Calculated properties

According to LAK, Al3AsSb2 in No. 156 (-3% uniaxial strain along [0001]) has a hole mass (harmonic mean over directions) of 0.245 m_e, an energy relative to the unstrained cell of 9.216 meV/atom and a uniaxial stress, positive in tension of -3.435 GPa. Measurements on ZnS (F-43m) find a band gap of 3.8 eV (sphalerite, p-type). According to GW (G0W0 from PBEsol), zinc-blende ZnS in No. 216 has a computed band gap of 3.20 eV. At the DFT-PBEsol level, PbMgSe2 in No. 166 shows a formation energy of -0.86 eV/atom. According to GFN1-xTB (tight binding), CuAu-ordered InGaP2 in P-4m2 (+1.5% biaxial strain in the (001) plane) has a volume of 24.4 Å³/atom. According to DFT-PBE, La3LuS4 in No. 221 has a volume of 24.3 Å³/atom. At the DFT (LDA) level, In2AlP2As in No. 119 shows a bulk modulus of 74 GPa. In experiments on unstrained NbB (Cmcm), the resistivity is 65 μΩ cm (approximate). According to DFT-PBEsol, CrB-type niobium monoboride in No. 63 (-1% uniaxial strain along [010]) has a phonon-limited resistivity at 300 K of 8.8 μΩ cm. At the DFT-PBEsol level, GeSi3 in No. 115 (+4.5% shear strain between [110] and [001]) shows a computed band gap of 0.00 eV. According to non-SCC DFTB+LJ (tight binding), boron nitride in No. 187 (-4.5% biaxial strain in the (0001) plane) (remark: doubtful) has a mean electron effective mass of 0.66 m_e. Experimentally, unstrained TaC (Fm-3m) has a plasma energy of 7.9 eV (fit to optical phase data). At the DFT (r2SCAN) level, cubic tantalum monocarbide (-0.8% biaxial strain in the (001) plane) shows a density of states within about 0.2 eV of the Fermi level of 0.300 states/eV per atom, a mean Fermi velocity of 10.07 10⁵ m/s, a Drude plasma energy (mean over directions) of 8.532 eV, a Drude plasma energy (in the basal plane) of 8.566 eV, a Drude plasma energy (along c) of 8.464 eV and a resistivity times mean free path, ρλ (mean over directions) of 6.911 10⁻¹⁶ Ω m². Experiment gives K (bcc, Im-3m) at ambient pressure a band gap of 0 eV (a metal, no gap). At the r²SCAN+rVV10 level, body-centered cubic potassium metal (at 2 GPa) shows a computed band gap of 0.00 eV. According to PW91, ScInN2 in No. 166 has a computed smallest direct gap of 2.550 eV. According to DFT-PBEsol, Ca4TeSe3 in No. 221 has a volume of 26.8 Å³/atom. At the DFT-PBEsol level, NbMo in No. 221 shows a bulk modulus of 234 GPa. According to DFT (LDA), tetragonal zirconium oxide (+2% uniaxial strain along [110]) (remark: doubtful) has a hole mass (harmonic mean over directions) of 1.391 m_e. Experiment gives Hf (P63/mmc) at ambient pressure a volume of 22.35 Å³/atom (diffraction). At the DFT-PBE level, α-hafnium (at 1.5 GPa) shows a volume of 22.3 Å³/atom.